GGA-PBEsol predicts that LiTe₂S (#8) has a ΔHf of -0.3 eV/atom.
evGW0@r²SCAN predicts that Ba2CdH6 (Fm-3m) has a theoretical minimum direct energy gap of 3.292 eV.
r²SCAN+rVV10 gives Mn₃HgTe₄ (#160) (remark: not the ground state) an electron effective mass m* of 0.06 m_e.
OFR2 predicts that Mg₂ZrPt₄Ge (#123) has a mean atomic volume of 16 Å3/atom.
r²SCAN predicts that SrAl₂ (#129) (remark: doubtful: two programs disagree under PBEsol) has a ħω_p,c of 0.776 eV and a ρλ figure of merit for c-axis transport of 155.4 10⁻¹⁶ Ω m².
GGA-PBEsol gives WZn₂Ga (#123) a ΔHf of 0.2 eV/atom.
WC gives Ca2ScAg3 (P4/mmm) a mean atomic volume of 22 Å3/atom.
HISS gives Cd₂AsBr (#122) a theoretical bandgap energy of 1.7 eV.
HSE predicts that In₃AlP₂As₂ (#35) has a theoretical minimum direct energy gap of 1.424 eV.
EAM (force field) gives AgAu (#51) (cell parameters taken from PdAu) a minimum optical phonon frequency ω_min at the Γ point (imaginary modes negative) of 64.44 cm⁻¹.
r²SCAN gives Pt₂InF₈ (#12) (ε_biax = +1% in the (010) plane) a theoretical bandgap energy of 0.0 eV.
r²SCAN+rVV10+SOC gives Cu₄SSeTe₂ (#156) (ε_biax = +1% in the (10-10) plane) an electronic DOS in a window of about ±0.2 eV centered on the Fermi energy of 0.721 states/eV per atom.
MACE-MPA-0+D3(BJ) (machine-learned potential) gives LiC₂N₃ (#63) an incompressibility of 33 GPa.
DFT-LDA predicts that Ge5Si3 (Pm) (remark: doubtful: the gap is so narrow that the bands may be crossed or inverted) has a theoretical bandgap energy of 0.1 eV.
mBEEF gives CaY₄Se₇ (#8) a directional harmonic mean hole mass ⟨1/mh*⟩⁻¹ of 0.590 m_e.
r²SCAN gives Mg₃Hg₂Te₅ (#160) a mean atomic volume of 34 Å3/atom.
r²SCAN gives Sn₅Ge₄Si (#44) (+0.75% [001]/[100] shear strain) a minimum optical phonon frequency ω_min at the Γ point (imaginary modes negative) of 38.96 cm⁻¹.
HSE gives CaMg₅Ge₂O₂ (#44) a theoretical bandgap energy of 0.0 eV.
r²SCAN predicts that MgSc₂Cd (#123) (cell parameters taken from MgSc₂In) has a theoretical bandgap energy of 0.0 eV.
EV93 predicts that Ba₂SrS₃ (#164) has a theoretical minimum direct energy gap of 3.030 eV.
r²SCAN predicts that Sc2O (P63mc) (remark: doubtful) has a phonon-induced electrical resistivity parallel to the basal plane at 300 K of 118.7 micro-ohm cm, a ρph(300 K) along c of 150.6 micro-ohm cm, an electron-phonon interaction constant lambda of 0.979 and a 300 K electron mean free path of 1.257 nm.
r²SCAN+D3(BJ) gives MgPb2I6 (C2/m) an electron effective mass m* of 0.42 m_e.
r²SCAN gives WRuIr₂ (#123) a ΔHf of -0.3 eV/atom.
GGA-PBEsol gives TiNbTaN₃ (#8) a longitudinal wave speed cL in a polycrystal of 7.861 km s⁻¹, a transverse acoustic velocity vT in polycrystalline form of 4.659 km s⁻¹ and a Debye temperature from elastic wave velocities of 706.7 K. Experimentally, TiNbTaN3 (alloy, Fm-3m) has a Debye temperature of 673 K (calorimetric, T^3 term of low-temperature heat capacity).
r²SCAN predicts that TiN (#194) (relaxed from the NiAs structure type) has an intrinsic resistivity at 300 K of 17 micro-ohm cm. When TiN (face-centred cubic, Fm-3m) is measured, the resistivity is 25 μΩ cm (298 K).
r²SCAN gives AlGaS₅ (#82) a density of 2.876 g/cm^3, a mean nearest-neighbor separation of 2.305 Å, a unit cell dimension a of 6.943 Å, a cell parameter along the c axis of 6.156 Å and a mean first-shell distance ⟨R⟩ for the S site of 2.336 Å.
vdW-DF3-opt2 predicts that Sb2Ti4O11 (C2/m) has an electron effective mass m* of 1.59 m_e.
GGA-PBEsol predicts that Ag₂Au (#139) (ε_biax = +2% in the (001) plane) has a minimum optical phonon frequency ω_min at the Γ point (imaginary modes negative) of 91.86 cm⁻¹.
GGA-PBEsol predicts that La₂SeSF₂ (#44) has an average ε∞ of 6.271 and a mean long-wavelength refractive index of 2.504.
r²SCAN predicts that Ba₂AlNbO₆ (#225) (uniaxial [111] strain of -2.4%) has a strain energy of 7.718 meV/atom and a σ (uniaxial, tension positive) of -8.204 GPa.
GGA-PBEsol gives Sr₃SeO₆ (#148) a minimum optical phonon frequency ω_min at the Γ point (imaginary modes negative) of 89.76 cm⁻¹, an average ε∞ of 3.901, a mean long-wavelength refractive index of 1.975 and an extraordinary minus ordinary refractive index of -0.016.
r²SCAN predicts that PtAlSi (#216) (cell parameters taken from PtGaSi) has an electron-phonon interaction constant lambda of 0.511 and a 300 K electron mean free path of 10.68 nm.